- NiMnFeO4 in Imma: r2SCAN+U volume 10.4 Å^3/atom
- Fe3O(TeO3)3Cl in P2_1/c: r2SCAN+U volume 14.5 Å^3/atom
- Ag3RhF8 in C222: r2SCAN meta-GGA volume 16.6 Å^3/atom
- CsCl-type TmCd in Pm-3m: r2SCAN meta-GGA volume 24.7 Å^3/atom [expt.: volume 24.21 Å³/atom (diffraction)]
- Sr3SnBr4F4 in P4mm: r2SCAN meta-GGA volume 21.9 Å^3/atom
- PuTa4O11 in P6322: r2SCAN+U volume 13.1 Å^3/atom
- Ba2CuSi2O7 in C2/c: r2SCAN+U volume 15.0 Å^3/atom [expt.: Ba2CuSi2O7 (P-421m): volume 15.19 Å³/atom (diffraction)]
- NaBiGeS3 in P2_1/m: r2SCAN+rVV10 volume 25.2 Å^3/atom
- SrNiIrP2 in I-4m2: r2SCAN meta-GGA volume 17.9 Å^3/atom
- Fe2ZnAl in P4/mmm: r2SCAN meta-GGA volume 12.7 Å^3/atom
- Y3InC3 in Pmma: r2SCAN meta-GGA volume 18.7 Å^3/atom
- Tl3TmSe3 in P2_1/m: r2SCAN+rVV10 volume 30.6 Å^3/atom
- Y2BC in C2/m: r2SCAN+rVV10 volume 18.9 Å^3/atom
- Sc4ZnS2 in Cmcm: r2SCAN meta-GGA volume 19.6 Å^3/atom
- CaNi2Al3 in P6/mmm: r2SCAN meta-GGA volume 16.1 Å^3/atom
- Ca2LaSnN in P4/mmm: r2SCAN meta-GGA volume 24.5 Å^3/atom
- RbLiSeO3·2H2O in P1: r2SCAN meta-GGA volume 12.6 Å^3/atom
- RbLi3Zn4F12 in Im-3: r2SCAN meta-GGA volume 11.2 Å^3/atom
- Tl3UPu3Se8 in R-3m: r2SCAN+rVV10 volume 31.6 Å^3/atom
- ScTi3Rh12 in P4/mmm: r2SCAN meta-GGA volume 14.2 Å^3/atom
- Li2YIn in Fm-3m: r2SCAN meta-GGA volume 20.0 Å^3/atom
- Mg3Zn2Ga4 in C2/m: r2SCAN meta-GGA volume 17.9 Å^3/atom
- Sr2InSn6 in Immm: r2SCAN meta-GGA volume 31.5 Å^3/atom
- PuPO4 monazite: r2SCAN meta-GGA volume 12.3 Å^3/atom